DFT results

| crystal | symmetry | case | theory | remark | highest zone-center phonon frequency [cm⁻¹] | lab value |
|---|---|---|---|---|---|---|
| Ag2Ga2S3Te | C2 | +1.5% equibiaxial strain in (010), other strain components zero | r2SCAN meta-GGA | without LO-TO splitting | 327 | - |
| Pb6HgSe3Te4 | R3m | - | MACE-MPA-0 (machine-learned potential) | without LO-TO splitting | 142 | - |
| GaBrCl2 | P1 | on the lattice of InBrCl2 | HSE06+D3 | without LO-TO splitting | 293 | - |
| WNi4 | I4/m | - | r2SCAN meta-GGA | without LO-TO splitting | 271 | - |
| CsAgAsCl6 | C2 | under uniaxial strain of +1% in the [001] direction, other dimensions fixed | GGA-PBEsol | without LO-TO splitting | 286 | - |
| chalcopyrite CdGeP2 | I-42d | +1% biaxial strain in the (001) plane, other dimensions held | r2SCAN meta-GGA | without LO-TO splitting | 372 | - |
| HgBe4S2Te3 | R3m | - | MACE-MPA-0 (machine-learned potential) | doubtful: it relaxed to a cell whose proportions differ from the given one's by over 8%; without LO-TO splitting | 522 | - |
| lithium cadmium tin bromide Li2CdSnBr6 | R3 | (10-10) plane strained biaxially by +1.5% | MACE-MPA-0 (machine-learned potential) | without LO-TO splitting | 211 | - |
| ordered Ca0.75Sr0.25O | Cmmm | - | MACE-MPA-0 (machine-learned potential) | without LO-TO splitting | 461 | - |
| ScGe2 | Cmcm | +3.6% uniaxial strain along [001], other dimensions held | r2SCAN meta-GGA | without LO-TO splitting | 252 | - |
| AgSc2AsSe2 | I-4m2 | - | optB88-vdW | without LO-TO splitting | 270 | - |
| La-Pd-Ag compound LaPdAg2 | R3m | - | GGA-PBEsol | without LO-TO splitting | 178 | - |
| scheelite-type BaMoO4 | - | (001) plane strained biaxially by +0.75% | r2SCAN meta-GGA | without LO-TO splitting | 905 | unstrained BaMoO4 (I41/a): highest zone-centre phonon 892 cm⁻¹ (spontaneous Raman) |
| barium tin nitride BaSnN2 | P4/nmm | - | GGA-PBEsol | without LO-TO splitting | 631 | - |
| Nb-Pt-Zn compound NbPtZn | Cmcm | - | MACE-MPA-0 (machine-learned potential) | doubtful: it relaxed to a cell whose proportions differ from the given one's by over 8%; without LO-TO splitting | 232 | - |
| magnesium bismuth oxide MgBi4O8 | P-1 | +2% equibiaxial strain in (001), other strain components zero | GGA-PBEsol | without LO-TO splitting | 514 | - |